At the r²SCAN level, a Ni₆Ge₂Si(101̄0) slab (space group P6̄2m) (11.1 Å thick film) shows an E_vac − EF of 4.91 eV.
At the PBEsol+DMFT level, Heusler MnCo₂Si (space group Fm3̄m) shows a max. long-lived d moment (PM state) of 3.298 Bohr magnetons and a largest unscreened (instantaneous) d-shell local moment of 3.499 Bohr magnetons.
At the SCAN level, PbBi2S4 (space group R-3m) shows an electron effective mass m* of 0.23 m₀.
According to PET-OMat-S (machine-learned potential), a neutral Mn-on-Ni antisite in Mn2NiGe (space group P4/mmm) (32-atom cell, from the pure elements) has an E_form of 0.20 eV.
According to r2SCAN+SOC, the point defect Al_{Ga}⁰ (site 4 of 5) in Ga₅AlSb₆ (space group Pm) (24 atoms per supercell, pure elements as reference) (remark: doubtful: it includes the strain energy of another functional's geometry) has an E_form of -0.06 eV.
At the HSEsol level, a ZrNiGe(101̄0) slab (space group P6₃mc) (10.6 Å thick film) (remark: doubtful: it includes the strain energy of another functional's geometry) shows an E_surf of 2.59 J/m².
According to optB88-vdW, a Ge₃SiC(0 1 0) slab (space group Cm) (7.3 Å thick film) has an ionization potential (IP) of 4.93 eV.
According to PBEsol, CdHg₄Te₅ (space group Imm2) (remark: without LO-TO splitting) has a highest Γ-point phonon frequency of 147 cm^-1. Measurements on Hg0.8Cd0.2Te (alloy, F-43m) find a highest zone-centre phonon of 152 cm⁻¹ (film, 300 K, far-infrared reflectivity).
According to HSE06, Sr₂Mg₅In₃ (space group P4̄m2) (remark: doubtful) has a density of states within about 0.4 eV of the Fermi energy of 0.436 states/eV per atom.
At the r²SCAN level, V4Al5 (space group I4/mmm) shows a lattice constant a of 8.475 Å, a c-axis lattice parameter of 3.565 Å, a crystal density of 4.392 g/cc, a mean nearest-neighbour (NN) spacing of 2.651 Å and a shortest interatomic contact of 2.614 Å.
At the AM05 level, ZrTi₃Mn₂ (space group P4/mmm) shows an average volume per atom of 15.0 Å³/atom.
At the rev-vdW-DF2 level, a WRhPtNi(1 0 0) slab (space group I4̄m2) (7.6 Å thick film) shows a density of states within about 0.2 eV of the Fermi energy of 1.110 states/eV per atom.
According to r2SCAN+SOC, the point defect V_{Pd}⁰ (site 3 of 4) in Pt₂Pd₈Bi (space group P1̄) (33 atoms per supercell, pure elements as reference) (remark: doubtful: it includes the strain energy of another functional's geometry) has an E_form of 0.75 eV.
According to PET-OMat-S (machine-learned potential), IrPt₃Ni₃ (space group R3̄) has an average volume per atom of 13.5 Å³/atom.
At the PBEsol level, Pt3Cu (space group R-3m) shows a density of states within about 0.2 eV of the Fermi energy of 1.237 states/eV per atom and an average Fermi velocity of 3.985 10⁵ m/s.
At the PBEsol level, the point defect Sn_{Sc}⁰ in Sc₆Sn₂O (space group P3̄m1) (27 atoms per supercell, pure elements as reference) shows an E_form of 0.62 eV.
According to r²SCAN, the point defect V_{F}⁰ (5-fold site) in Cs₂ZnF₅ (space group P4/mmm) (supercell size: 32 atoms) has an avg. 1NN radial relaxation around the defect (+ outward, − inward) of 0.213 Å and a max. displacement of host atoms of 0.247 Å.
According to r²SCAN, Ti₂TaC₂N (space group P3̄m1) has a formation energy from the elements of -1.29 eV per atom.
According to HSEsol, CoNi₃ (space group P6̄m2) has a theoretical bandgap energy of 0.00 eV.
At the HSE06 level, a neutral As vacancy in In4AsSb3 (space group I-42m) (32-atom cell, from the pure elements) (remark: doubtful: it includes the strain energy of another functional's geometry) shows an E_form of 2.95 eV.
At the PBEsol level, Cl substituting for Se (8-fold site) in Pd3Se2 (space group Cmcm) (1 in 12) shows a ΔE_sub of 0.46 eV.
At the WC level, Zr3TiNb2Sb2 (space group I4mm) (remark: doubtful: it includes the strain energy of another functional's geometry) shows a formation energy from the elements of -0.40 eV per atom.
According to MS1, Ti₂RuRh (space group Fm3̄m) has a density of states within about 0.4 eV of the Fermi energy of 0.925 states/eV per atom.
At the revTPSS level, the point defect Siᵢ⁰ in SrRh₆Ge₃Si (space group P6̄m2) (33 atoms per supercell, pure elements as reference) (remark: doubtful: it includes the strain energy of another functional's geometry) shows an E_form of 2.04 eV.
At the PBEsol level, the point defect V_{Hf}⁰ (site 3 of 3) in Hf₆TiC₇ (space group R3̄m) (supercell size: 42 atoms) (remark: doubtful: it relaxed to a cell whose proportions differ from the given one's by over 8%) shows a density of states within about 0.4 eV of the Fermi energy of 0.277 states/eV per atom.
According to PBEsol, MgTaZnSn (space group P1̄) has a density of states within about 0.4 eV of the Fermi energy of 0.603 states/eV per atom, a Voigt–Reuss–Hill shear modulus of 48.81 GPa, an E_VRH of 126.8 GPa, a νH of 0.299, a polycrystalline longitudinal sound velocity of 4.326 km/s and a polycrystalline transverse sound velocity of 2.317 km/s.
According to r²SCAN, a neutral O interstitial in LiVO2 (space group I41/amd) (32-atom cell, from the pure elements) (remark: doubtful: two programs disagree under PBEsol) has an E_form of 1.46 eV.
At the HSE06 level, a Zr₂TiN(0 1 0) slab (space group Immm) (8.1 Å thick film) shows a density of states within about 0.2 eV of the Fermi energy of 0.488 states/eV per atom.
At the HSE06+D3(BJ) level, a neutral Bi vacancy (site 4 of 4) in BiI (space group P-1) (32-atom cell, Bi-rich) (remark: doubtful: it includes the strain energy of another functional's geometry) shows an E_form of 1.61 eV.
According to r2SCAN+rVV10, HfFe₅B₂ (space group Immm) has a density of states within about 0.4 eV of the Fermi energy of 0.383 states/eV per atom, a spin polarization near the Fermi level of -2.56 % and a largest local magnetic moment (spin contribution) of 2.444 Bohr magnetons.
According to HSE06, the point defect O_{F} (site 2 of 3) in CaCrF₅ (space group C2/c) (site fraction 1/20) has a theoretical largest gap near EF of 3.154 eV, a theoretical highest occupied to lowest unoccupied eigenvalue gap of 3.154 eV, a net μ_spin per cell of 11 Bohr magnetons and a largest local magnetic moment (spin contribution) of 2.549 Bohr magnetons.
According to PBEsol, the point defect Ti_{Bi} in K₂InBiBr₆ (space group R3) (site fraction 1/4) has a net μ_spin per cell of 1 Bohr magnetons and a largest local magnetic moment (spin contribution) of 0.881 Bohr magnetons.